Simulation summary

Task: estimate the MACE-MPA-0 (machine-learned potential) result for full-Heusler TiRu₂Al.
Answer: isotropic aggregate VP 6.474 km/s, vt (polycrystal) 3.599 km/s and ΘD (elastic) 492.2 K

In the lab, GeO2 (rutile, P42/mnm) shows a band gap of 4.6 eV.
Q: What does r2SCAN give for β-quartz GeO₂?
A: The computed E_gap is 3.68 eV.

In experiments on AgI (P63mc), the highest zone-centre phonon is 112 cm⁻¹ (nanostructure, Raman scattering).
Q: What does PBE give for beta-AgI (remark: without LO-TO splitting)?
A: The highest-frequency Γ mode without LO–TO splitting is 109 cm⁻¹.

Measurements on C1 Si1 (R3m) find a volume of 10.34 Å³/atom (diffraction).
Q: What does PET-OMat-S (machine-learned potential) give for C1 Si1 (space group R3̄m, rhombohedral)?
A: The mean atomic volume is 11.1 Å3/atom.